{"formula": "anti-La2O3-type Mg3Sb2", "measured": "volume 26.18 Å³/atom (diffraction)", "xc": "PET-MAD-S 1.6 (machine-learned potential)", "volume per atom [Å³/atom]": 26.1}
{"formula": "Sc3Al2InN6", "sg": "C2/m", "case": "+1.5% biaxial strain in the (001) plane", "xc": "GGA-PBEsol", "volume per atom [Å³/atom]": 10.8}
{"formula": "ordered Ta0.5Nb0.5N", "sg": "C2/m", "case": "at p = 6 GPa", "xc": "r²SCAN", "volume per atom [Å³/atom]": 10.6}
{"formula": "K2TaBiO6", "sg": "P4/mmm", "case": "at 4 GPa", "xc": "PET-OMAD-S (machine-learned potential)", "volume per atom [Å³/atom]": 13.2}
{"formula": "rutile vanadium(IV) oxide", "case": "(110)-layered antiferromagnetic order", "measured": "VO2 (P42/mnm): volume 9.77 Å³/atom (diffraction)", "xc": "GGA-PBE", "volume per atom [Å³/atom]": 9.9}
{"formula": "Zr4CP4", "sg": "I4/mmm", "xc": "PET-OMAD-S (machine-learned potential)", "volume per atom [Å³/atom]": 23.6}
{"formula": "RuCoNi2Al4", "sg": "R-3m", "xc": "GGA-PBE", "volume per atom [Å³/atom]": 12.4}
{"formula": "Zr2HfS6", "sg": "I4/mmm", "case": "at p = 6 GPa", "xc": "GGA-PBEsol", "volume per atom [Å³/atom]": 18.7}
{"formula": "TaW", "sg": "Pm-3m", "xc": "GGA-PBE", "volume per atom [Å³/atom]": 17.0}
{"formula": "Ta2W2CN3", "sg": "P4/mmm", "case": "at p = 8 GPa", "xc": "PET-MAD-S 1.6 (machine-learned potential)", "volume per atom [Å³/atom]": 10.2}
{"formula": "Pb3Cd2Se5", "sg": "C2/m", "case": "-1% biaxial strain parallel to (001)", "xc": "MACE-MPA-0 (machine-learned potential)", "volume per atom [Å³/atom]": 27.3}
{"formula": "Ga5AlN6", "sg": "R3", "case": "uniaxial strain ∥ [0001]: +0.5%", "xc": "PET-OMat-S (machine-learned potential)", "volume per atom [Å³/atom]": 11.6}
{"formula": "ZnTe (zinc telluride)", "sg": "Cmcm", "measured": "ZnTe (F-43m): volume 28.22 Å³/atom (diffraction)", "xc": "DFT-LDA", "volume per atom [Å³/atom]": 22.5}
{"formula": "Sc4InBN6", "sg": "P3m1", "xc": "PET-OMat-S (machine-learned potential)", "volume per atom [Å³/atom]": 13.6}
{"formula": "Mn3Fe2Ni5", "sg": "P4/mmm", "case": "-0.75% biaxial strain parallel to (001)", "xc": "PET-OMat-S (machine-learned potential)", "volume per atom [Å³/atom]": 11.9}
{"formula": "B13Si2", "sg": "R-3m", "xc": "PET-OMAD-S (machine-learned potential)", "volume per atom [Å³/atom]": 9.0}